Calculations on TaNbCo4 (P-6m2) (spins alternating (11-20) planes) with DFT-PBE yield a volume per atom of 12.6 Å³/atom.
Calculations on Ba<sub>2</sub>SnPbO<sub>6</sub> (P4/mmm) (at 2.5 GPa) with MACE-MPA-0 (machine-learned potential) yield a volume per atom of 15.3 Å³/atom.
Calculations on PdAg<sub>2</sub>Cu<sub>3</sub>Sn<sub>2</sub> (Pm) (-0.8% uniaxial strain along [100]) with DFT-PBE yield a volume per atom of 16.5 Å³/atom.
With DFT-PBE, we obtain for Cd<sub>2</sub>SSe (Pmc2<sub>1</sub>) (Pmc21 order with 25% unlike pairs) a volume per atom of 27.8 Å³/atom.
Experimentally, unstrained Sc3CoC4 (Immm) has a volume of 11.11 Å³/atom (293 K, diffraction). Calculations on Sc<sub>3</sub>CoC<sub>4</sub> (Immm) (-3% uniaxial strain along [100]) with PET-OMat-S (machine-learned potential) yield a volume per atom of 11.0 Å³/atom.
With MACE-MPA-0 (machine-learned potential), we obtain for Fe<sub>5</sub>Pt<sub>3</sub>Ni<sub>4</sub> (Pm) (+1.2% biaxial strain in the (001) plane) a volume per atom of 13.0 Å³/atom.
With PBE+U, we obtain for NaTlV<sub>2</sub>O<sub>6</sub> (C2/c) a volume per atom of 16.6 Å³/atom.
With r²SCAN+rVV10, we obtain for ScZnInO<sub>4</sub> (R3m) (-0.8% uniaxial strain along [11-20]) a volume per atom of 12.5 Å³/atom.
With DFT-PBEsol, we obtain for Nb<sub>3</sub>AsP<sub>2</sub> (Cm) a volume per atom of 16.1 Å³/atom.
With DFT-PBE, we obtain for MgPb<sub>3</sub> (P-6m2) a volume per atom of 29.7 Å³/atom.
Calculations on Ru<sub>3</sub>Pt (Imm2) (+2.25% biaxial strain in the (001) plane) with DFT-r2SCAN yield a volume per atom of 14.4 Å³/atom.
Experimentally, unstrained Nb3Sb (Pm-3n) has a volume of 18.24 Å³/atom (diffraction). Calculations on Cr3Si-type Nb<sub>3</sub>Sb (-1% biaxial strain in the (111) plane) with PET-OMat-S (machine-learned potential) yield a volume per atom of 18.6 Å³/atom.
Calculations on ZrHfSi<sub>4</sub> (P2/c) with DFT-r2SCAN yield a volume per atom of 16.3 Å³/atom.
Calculations on Zn<sub>4</sub>S<sub>2</sub>SeTe (P3m1) (P3m1 order with 30% unlike pairs) with DFT-PBE yield a volume per atom of 23.3 Å³/atom.
With vdW-DF, we obtain for In<sub>2</sub>PBi (R3m) (-1.6% uniaxial strain along [11-20]) a volume per atom of 35.0 Å³/atom.
Calculations on Pd<sub>3</sub>ZnO<sub>4</sub> (Pm-3n) with DFT-r2SCAN yield a volume per atom of 11.5 Å³/atom.
Calculations on Pb3Sn2S2Se3 (R-3m) (+2% biaxial strain in the (10-10) plane) with DFT-PBE yield a volume per atom of 28.6 Å³/atom.
With DFT-PBEsol, we obtain for beta-Sn<sub>3</sub>N<sub>4</sub> a volume per atom of 16.6 Å³/atom.
In experiments on ZrTiSe4 (P2/m), the volume is 23.13 Å³/atom (diffraction). With DFT (LDA), we obtain for ZrTiSe<sub>4</sub> (P2/m) a volume per atom of 21.9 Å³/atom.
With DFT (LDA), we obtain for Ag<sub>2</sub>As<sub>2</sub>SnS<sub>6</sub> (P-3) (remark: doubtful: it relaxed to a cell whose proportions differ from the given one's by over 8%) a volume per atom of 20.5 Å³/atom.
Calculations on MgNiF4 (Cmmm) with DFT-PBE yield a volume per atom of 11.4 Å³/atom.
With DFT-PBE, we obtain for TiMo<sub>3</sub>N<sub>2</sub> (Imm2) (-1% biaxial strain in the (001) plane) a volume per atom of 11.9 Å³/atom.
Calculations on Hg<sub>2</sub>STe (P3m1) (+2% uniaxial strain along [0001]) with DFT-PBEsol yield a volume per atom of 30.1 Å³/atom.
Calculations on GaBNP (P3m1) with PET-OMat-S (machine-learned potential) yield a volume per atom of 12.1 Å³/atom.
With DFT-PBE, we obtain for Fe<sub>6</sub>Zn<sub>2</sub>BN (P4/mmm) a volume per atom of 10.9 Å³/atom.
With DFT-PBEsol, we obtain for NiP<sub>2</sub>O<sub>6</sub> (P-1) a volume per atom of 12.4 Å³/atom.
In the lab, unstrained Ti (P63/mmc) shows a volume of 17.66 Å³/atom (diffraction). Calculations on omega-phase Ti (+1% biaxial strain in the (10-10) plane) with DFT-PBE yield a volume per atom of 17.4 Å³/atom.
With AM05, we obtain for WSn<sub>2</sub> (P6<sub>2</sub>22) (remark: doubtful) a volume per atom of 19.0 Å³/atom.
With GFN1-xTB (tight binding), we obtain for Co<sub>3</sub>NiSi<sub>8</sub> (Cmmm) (+1.5% uniaxial strain along [100]) a volume per atom of 13.9 Å³/atom.
With DFT-PBEsol, we obtain for HfZrSi2O8 (I-4) (-2% uniaxial strain along [001]) a volume per atom of 9.6 Å³/atom.
With DFT-PBEsol, we obtain for MgZnSSe (P3m1) a volume per atom of 22.5 Å³/atom.
With PBEsol+D3(BJ), we obtain for CaSi<sub>6</sub>N<sub>8</sub> (Imm2) a volume per atom of 11.5 Å³/atom.